Computed values

r2SCAN+rVV10 predicts that B20 PtAl [P213] has a volume of 14 Å³ per atom. rev-vdW-DF2 gives alpha-LiBO2 a volume of 9 Å³ per atom. As measured, it has a volume of 9.26 Å³/atom (diffraction). r2SCAN gives AuRbCl4 [C2/c] a volume of 30 Å³ per atom. In the lab, AuRbCl4 (C2/c) shows a volume of 29.33 Å³/atom (diffraction). B3LYP gives orthorhombic ZnGeN2 a volume of 12 Å³ per atom. Experiment gives it a volume of 11.40 Å³/atom (diffraction). AM05 predicts that D023 Al3Hf has a volume of 17 Å³ per atom. revPBE+D3 predicts that Mn3B4 [Immm] has a volume of 8 Å³ per atom. In experiments on it, the volume is 8.24 Å³/atom (diffraction). PBEsol gives Ba6SbB3S12 [P21/c] a volume of 25 Å³ per atom. As measured, it has a volume of 25.59 Å³/atom (293 K, diffraction). BEEF-vdW gives In3AgK2Se6 [C2/c] a volume of 32 Å³ per atom. Experimentally, In3AgK2Se6 (C2/c) has a volume of 29.69 Å³/atom (293 K, diffraction). r2SCAN0 gives Pb7O7BBr3 [C2/c] a volume of 22 Å³ per atom. As measured, it has a volume of 21.17 Å³/atom (293 K, diffraction). PET-OMat (a learned potential that was trained on PBE), at its own relaxed structure and not DFT's gives tetragonal SrC2 a volume of 19 Å³ per atom. Measurements on it find a volume of 19.09 Å³/atom (diffraction). revTPSS gives Cs2CO3 [P21/c] a volume of 22 Å³ per atom. In experiments on Cs2CO3 (P21/c), the volume is 21.21 Å³/atom (diffraction). optB86b-vdW predicts that Hg6Cs2S7 [P42nm] has a volume of 28 Å³ per atom. Experiment gives Hg6Cs2S7 (P42nm) a volume of 27.62 Å³/atom (215 K, diffraction). r2SCAN+rVV10, at 300 K with vibrations gives bismuthinite (Bi2S3) [Pnma] a volume of 25 Å³ per atom. When Bi2S3 (Pnma) is measured, the volume is 25.11 Å³/atom (diffraction). rVV10 predicts that lacunar spinel V4AlS8 [F-43m] has a volume of 18 Å³ per atom. r2SCANh gives Dy4GaSbS9 [Aea2] a volume of 22 Å³ per atom. Measurements on Dy4GaSbS9 (Aea2) find a volume of 21.73 Å³/atom (293 K, diffraction). LDA gives pyrite-type PtSb2 [Pa-3] a volume of 22 Å³ per atom. When it is measured, the volume is 22.28 Å³/atom (diffraction). HSE06+D3 gives TbB4 [P4/mbm] a volume of 10 Å³ per atom. Measurements on it find a volume of 10.22 Å³/atom (diffraction). rev-vdW-DF2 gives zinc-blende ZnS [F-43m] a volume of 20 Å³ per atom. Experimentally, it has a volume of 19.09 Å³/atom (diffraction). revPBE+D3 gives Cs5P5Se12 [P-4] a volume of 33 Å³ per atom. When it is measured, the volume is 33.46 Å³/atom (292 K, diffraction). LDA predicts that CsCl-type FeTi has a volume of 12 Å³ per atom. Experiment gives it a volume of 13.18 Å³/atom (diffraction). AM05 gives CuMg2 [Fddd] a volume of 18 Å³ per atom. As measured, it has a volume of 18.22 Å³/atom (diffraction). B3LYP predicts that SeCl4 [C2/c] (remark: it relaxed far from the starting structure) has a volume of 93 Å³ per atom. In the lab, SeCl4 (C2/c) shows a volume of 27.18 Å³/atom (diffraction). r2SCAN+D3 gives Ga3CuK2Se6 [C2/c] a volume of 26 Å³ per atom. In the lab, Ga3CuK2Se6 (C2/c) shows a volume of 26.18 Å³/atom (293 K, diffraction). revPBE gives tremolite (Ca2Mg5Si8O24H2) a volume of 12 Å³ per atom. Measurements on Ca2Mg5Si8O24H2 (C2/m) find a volume of 11.03 Å³/atom (diffraction).